Sn$_{5}$Te$_{7}$ (No. 12)
functional: r²SCAN+rVV10
calculated band gap: 0.00 eV

As$_{2}$CoNiScZr (No. 160)
functional: DFT (r2SCAN)
shear modulus: 82 GPa
Young's modulus: 207 GPa

Al$_{5}$O$_{15}$P$_{3}$ (No. 5)
functional: DFT (r2SCAN)
remark: without LO-TO splitting
top optical phonon: 1233 cm-1

NaCuO$_{2}$ (sodium cuprate(III)) (No. 63)
functional: r²SCAN+U
calculated least direct gap: 1.39 eV

Zr3SiO8 (I-42m)
functional: DFT (r2SCAN)
shear modulus: 40 GPa
Young's modulus: 114 GPa

ZnBe4Te5 (P3m1)
functional: DFT (r2SCAN)
volume: 23.8 Å³/atom

GeLiN$_{4}$TaZn (No. 82)
functional: DFT (r2SCAN)
energy of formation: -0.69 eV/atom

B$_{4}$SeZr$_{3}$ (No. 187)
functional: DFT (PBEsol)
calculated band gap: 0.00 eV

AuBiPb$_{2}$S$_{5}$Sr (No. 8)
functional: rev-vdW-DF2
volume: 26.3 Å³/atom

Cs2GaORbS2 (P21/c, No. 14)
functional: DFT (r2SCAN)
calculated least direct gap: 3.34 eV

LuTe$_{2}$ (No. 164)
functional: r²SCAN+D4
energy of formation: -1.09 eV/atom

(20$\bar{1}$)-oriented Ga$_{3}$O$_{4}$ surface (No. 12)
functional: DFT (r2SCAN)
ionization energy: 7.90 eV

Sr2LuS3 (P-3m1)
functional: DFT (r2SCAN)
energy of formation: -2.30 eV/atom

Ag3 As1 Nd1 (P4/nmm, no. 129), ISPIN = 1
functional: DFT (r2SCAN)
energy of formation: -0.53 eV/atom

Cu$_{4}$S$_{5}$Zn (No. 156)
functional: DFT (r2SCAN)
bulk modulus: 78 GPa

alpha-titanium nitride bromide (No. 59), wavelength: 850, thickness: 1500, diameter: 30, bias: 3, gap: HSE06, bands: hse06, shift: -0.3
functional: HSE06, with r²SCAN's spin-orbit correction and a shift set by hand
remark: with an input set by hand
calculated band gap in the photodiode: 1.30 eV

(112)-oriented As$_{2}$Ir$_{2}$Sr surface (No. 129)
functional: DFT (r2SCAN)
work function: 3.87 eV

IrGe (Pnma)
functional: DFT (r2SCAN)
volume: 15.7 Å³/atom
observed: volume 15.37 Å³/atom (diffraction)

InGa4N5 (I-4m2), temperature: 300
functional: Boltzmann equation in PET-MAD, on a structure that the potential relaxed and DFT didn't
share of the lattice thermal conductivity that is tunnelling between modes at 300 K by the Boltzmann equation in a learned potential: 0.00 %
share of the heat-carrying phonons' scattering that is by four-phonon collisions at 300 K by the Boltzmann equation in a learned potential: 5.0 %
free path beyond which half of the heat is carried at 300 K by the Boltzmann equation in a learned potential: 158.3 nm
lattice thermal conductivity along a at 300 K by the Boltzmann equation in a learned potential: 109.51 W/(m K)
lattice thermal conductivity along b at 300 K by the Boltzmann equation in a learned potential: 109.51 W/(m K)
lattice thermal conductivity along c at 300 K by the Boltzmann equation in a learned potential: 59.99 W/(m K)
observed: InGa4N5 (alloy, P63mc): thermal conductivity 4.7 W/(m K) (film, doped, 125 nm, along c, 295 K, time-domain thermoreflectance)

KTeO3 (Fm-3m), gap: G0W0
functional: derived from HSE06, and from the Bethe-Salpeter equation (on r²SCAN's bands, from G0W0's gap), with any spin-orbit correction
photon energy of the first bright exciton, with its try's spin-orbit shift: 2.08 eV

(110)-oriented AlBeCu$_{6}$ surface (No. 225)
functional: DFT (r2SCAN)
surface energy: 1.78 J/m2

Al$_{2}$Ge$_{4}$O$_{11}$ (No. 2)
functional: r²SCAN+D4
density: 3.77 g/cm³
energy above competing phases: 99 meV/atom

Ba$_{4}$Mo$_{3}$O$_{12}$Zn (No. 229)
functional: DFT (r2SCAN)
volume: 13.3 Å³/atom

Ba3FeMoTcO9 (P4mm)
functional: DFT (r2SCAN)
density: 6.73 g/cm³
energy above competing phases: 33 meV/atom
cohesive energy: 5.71 eV/atom
states at Fermi level: 0.25 per eV per atom

PtAlSn (F-43m)
functional: r²SCAN, from the optical spectrum
plasma energy of the free electrons: 7.24 eV

(20$\bar{1}$)-oriented AlO$_{4}$W surface (No. 12)
functional: r²SCAN+U
ionization energy: 6.08 eV

Na8Li(CN2)3(N3)3 (R3m)
functional: DFT (r2SCAN)
electronic permittivity: 2.50
lowest optical vibration: 63 cm⁻¹
highest vibration at Γ, with the longitudinal shift: 2144 cm⁻¹
polar coupling factor 1/ε∞ − 1/ε0: 0.233

AlTe (aluminium monotelluride) (No. 194), temperature: 300, bands: hse06, carriers: electrons, doping: 19
functional: strained cells' levels (r²SCAN, without spin-orbit coupling)
electrons' deformation potential: 3.1 eV

MoTc2C2 (P63/mmc)
functional: DFT (LDA)
reflectance at 58.4 nm by TDDFT: 35.3 %
reflectance at 30.4 nm by TDDFT: 1.08 %
depth of absorption at 58.4 nm by TDDFT: 4.7 nm
depth of absorption at 30.4 nm by TDDFT: 11.7 nm

Ag$_{3}$CuO$_{6}$ (No. 1)
functional: r²SCAN+U with the gap of HSE06, with independent particles
film's extinction coefficient k at 365 nm: 2.03
film's refractive index n at 365 nm: 3.81

Ag2BeGeTe4 (I-4), (112) surface
functional: r²SCAN+rVV10
remark: may be polar
surface energy: 0.52 J/m2

Li2Y2MgHfZr3N8 (P3m1)
functional: DFT (r2SCAN)
energy of formation: -1.69 eV/atom